Zn2VO4 (space group Imma)
functional: r2SCAN+U
magnetization M: 0.00 μ_B/atom

LiSbO3 (space group C2/m)
functional: hybrid DFT (HSE06)
magnetization M: 0.00 μ_B/atom

chalcopyrite MgSiN2
functional: hybrid DFT (HSE06)
computed min. direct gap: 4.97 eV
ρ: 3.17 g/cc
decomposition energy (negative if stable): 33 meV per atom
experimental value: MgSiN2 (Pna21): smallest direct gap = 6.35 eV (film, optical transmittance), density = 3.12 g/cm³ (X-ray density, X-ray powder diffraction)

NH4SiBr3 (space group R3c)
functional: r2SCAN+rVV10
heat of formation: -0.52 eV atom⁻¹